When unstrained TeO2 (Pbca) is measured, the optical gap is 3.7 eV (optical absorption). According to DD-r2SCANH, beta-tellurium dioxide (+1.6% axial strain in the [001] direction) has a computed E_g of 4.1 eV. At the r2SCAN level, YCuSnS3 (space group No. 11) (+3% (001) biaxial strain, out-of-plane dimension fixed) shows a computed E_g of 1.5 eV. At the GW (G₀W₀@r2SCAN) level, C14H24Sn2 (space group No. 12) shows a computed E_g of 7.5 eV. Experimentally, unstrained FeB (Pnma) has a band gap of 0 eV (a metal, no gap). According to PBEsol+DMFT, iron monoboride (FeB) (space group No. 63) (+1.5% axial strain in the [010] direction) has a computed E_g of 0.0 eV. According to HSE06, ZrTiSi (space group No. 129) has a computed E_g of 0.0 eV. As measured, CaTaNO2 (perovskite, Pnma) has an optical gap of 2.4 eV (powder, 298 K, diffuse reflectance onset). According to HSE06, CaTaNO2 (space group No. 99) has a computed E_g of 3.5 eV. According to PBEsol, MnCr2GeS6 (space group No. 146) (R3 ordered phase, 38% dissimilar pairs) has a computed E_g of 0.0 eV. At the evGW@r2SCAN level, Mo2SSeTe2 (space group No. 156) shows a computed E_g of 0.7 eV. At the TASK level, Ti4Mn3Pd (space group No. 123) (+1.6% axial strain in the [110] direction) (remark: doubtful) shows a computed E_g of 0.0 eV. Experimentally, unstrained GaN (zincblende, F-43m) has a band gap of 3.27 eV (direct). At the CAM-B3LYP level, zinc-blende GaN (space group F-43m) (+0.8% uniaxial strain along [110]) shows a computed E_g of 6.0 eV. At the PBEsol level, Zr5Pt4Au (space group No. 123) shows a computed E_g of 0.0 eV. According to LDA, Ti3VN2 (space group No. 74) has a computed E_g of 0.0 eV.